{"formula": "K6Mg3H4F8", "sg": "I-4m2", "xc": "DFT-r2SCAN", "atomic volume [Å3/atom]": 14.6}
{"formula": "NiMg6C3", "sg": "Ia-3", "xc": "DFT-r2SCAN", "atomic volume [Å3/atom]": 15.6}
{"formula": "TiSr2GeO6", "sg": "Fm-3m", "xc": "PBE0", "atomic volume [Å3/atom]": 11.3}
{"formula": "Re2W2Ca4Sr7O24", "sg": "I4_1/a", "xc": "DFT-r2SCAN", "atomic volume [Å3/atom]": 13.8}
{"formula": "wurtzite beryllium selenide", "sg": "P6_3mc", "xc": "DFT-r2SCAN", "atomic volume [Å3/atom]": 17.2}
{"formula": "Ti3NbN4", "sg": "Pm-3m", "xc": "DFT-r2SCAN", "atomic volume [Å3/atom]": 9.8}
{"formula": "Sr2OI2", "sg": "Ibam", "xc": "DFT-r2SCAN", "atomic volume [Å3/atom]": 32.2, "experiment": "volume = 31.09 Å³/atom (173 K, diffraction)"}
{"formula": "CsSiBS4", "sg": "I-4", "xc": "DFT-r2SCAN", "atomic volume [Å3/atom]": 26.5}